{"compound": "AlPtTi6", "space_group": "Pm-3", "method": "optPBE-vdW", "formation energy [eV/atom]": -0.44}
{"compound": "CdY2Ag", "space_group": "P4/mmm", "system": "-2.4% biaxial strain in the (001) plane", "method": "MACE-MPA-0 (machine-learned potential)", "lowest optical phonon at the zone centre (negative if imaginary) [cm⁻¹]": 80.38}
{"compound": "InCuMg", "space_group": "F-43m", "method": "DFT (LDA)", "remark": "without LO-TO splitting", "highest zone-center phonon [cm-1]": 234}
{"compound": "BaNiCu", "space_group": "P-6m2", "system": "on the lattice of BaNiZn", "method": "DFT-r2SCAN", "magnetic moment [μB/atom]": 0.00}
{"compound": "MgBaO2", "space_group": "P4/nmm", "method": "r2SCAN-L", "formation energy [eV/atom]": -2.78}
{"compound": "TiAs2O6F2", "space_group": "P-3m1", "system": "lattice parameters set to HfAs2O6F2 values", "method": "DFT-PBEsol", "calculated band gap [eV]": 2.19}
{"compound": "PtTa", "space_group": "P4/mmm", "method": "DFT-HSE06", "density of states within about 0.2 eV of the Fermi level [states/eV per atom]": 0.396, "mean Fermi velocity [10⁵ m/s]": 7.869, "shear modulus (Hill average) [GPa]": 134.4, "Young's modulus (Hill average) [GPa]": 345.8, "elastic constant C11 [GPa]": 525.1, "elastic constant C12 [GPa]": 100.9}
{"compound": "Al2Ge2Se3S", "space_group": "Fmm2", "method": "DFT-r2SCAN", "volume [Å³/atom]": 23.0}
{"compound": "K2CdCl2Br2", "space_group": "I4/mmm", "method": "PET-OMat-S+D3(BJ) (machine-learned potential)", "elastic constant C44 [GPa]": 2.94, "Poisson's ratio (Hill average)": 0.359, "longitudinal speed of sound in a polycrystal [km/s]": 3.103, "transverse speed of sound in a polycrystal [km/s]": 1.456, "elastic Debye temperature [K]": 154.4}
{"compound": "Pt2Cr", "space_group": "Immm", "method": "SG4", "remark": "not the ground state; doubtful; without LO-TO splitting", "highest zone-center phonon [cm-1]": 212}
{"compound": "Cu3Sc3SiSe8", "space_group": "P-4", "system": "-2.4% biaxial strain in the (001) plane", "method": "DFT-HSE06", "calculated smallest direct gap [eV]": 2.580, "energy relative to the unstrained cell [meV/atom]": 2.719, "mean in-plane stress, positive in tension [GPa]": -0.731}
{"compound": "SrAl2GaGe", "space_group": "Imm2", "method": "DFT-r2SCAN", "electron-phonon coupling constant λ": 0.481, "electrons' mean free path at 300 K [nm]": 7.627}
{"compound": "InGa4N5", "space_group": "R3m", "method": "DFT-PBEsol", "remark": "doubtful", "mean electronic relative permittivity": 6.919, "mean lattice thermal conductivity at 300 K [W/(m K)]": 76.38, "lattice thermal conductivity across the c axis at 300 K [W/(m K)]": 93.28, "lattice thermal conductivity along the c axis at 300 K [W/(m K)]": 42.59, "mean lattice thermal conductivity at 300 K with a single isotope of each element [W/(m K)]": 87.89, "long-wavelength refractive index (mean over directions)": 2.631, "lab value": "InGa4N5 (alloy, P63mc): thermal conductivity 4.7 W/(m K) (film, doped, 125 nm, along c, 295 K, time-domain thermoreflectance)"}
{"compound": "Ba4AsBrCl4", "space_group": "Cm", "method": "DFT-r2SCAN", "remark": "doubtful", "hole mass (harmonic mean over directions) [m_e]": 2.828}
{"compound": "Fr2NbOF5", "space_group": "I4mm", "system": "-4.5% uniaxial strain along [100], other dimensions held", "method": "DFT-r2SCAN", "remark": "without LO-TO splitting", "highest zone-center phonon [cm-1]": 890}
{"compound": "SnGe2N4", "space_group": "Imma", "method": "rev-vdW-DF2", "electron effective mass [m_e]": 0.15}
{"compound": "GaPdLa2", "space_group": "P4/mmm", "method": "DFT-r2SCAN", "formation energy [eV/atom]": -0.69}
{"compound": "Bi2S2Se", "space_group": "R-3m", "system": "uniaxial strain ∥ [1-100]: +0.8%", "method": "rVV10", "lowest optical phonon at the zone centre (negative if imaginary) [cm⁻¹]": 41.11}
{"compound": "CdPb3Te4", "space_group": "C2/m", "method": "DFT-HSE06", "formation energy [eV/atom]": -0.44}
{"compound": "PbNb2C", "space_group": "P63/mmc", "method": "DFT-PBEsol", "formation energy [eV/atom]": -0.37}
{"compound": "scheelite-type lutetium vanadate", "space_group": "I41/a", "system": "(110)-plane biaxial strain: +1.2%", "method": "DFT-r2SCAN", "calculated smallest direct gap [eV]": 2.888, "lab value": "unstrained LuVO4 (I41/amd): band gap 3.87 eV (luminescence excitation spectra)"}
{"compound": "ScSbO4", "space_group": "Cmmm", "method": "DFT-PBEsol", "static dielectric constant": 14.5}
{"compound": "Hf2InC (hafnium indium carbide)", "space_group": "R3m", "method": "r2SCAN+SOC", "density of states within about 0.2 eV of the Fermi level [states/eV per atom]": 0.221, "mean Fermi velocity [10⁵ m/s]": 6.647}
{"compound": "CuHfSn", "space_group": "P63mc", "method": "DFT-r2SCAN", "density [g/cm³]": 10.88, "mean distance to the nearest neighbour [Å]": 2.681, "lattice constant a [Å]": 4.447, "lattice constant c [Å]": 6.428, "mean distance from the Hf site to its 14 nearest neighbours [Å]": 3.065, "lab value": "a = 4.437, c = 6.387 Å (polycrystal, powder X-ray diffraction)"}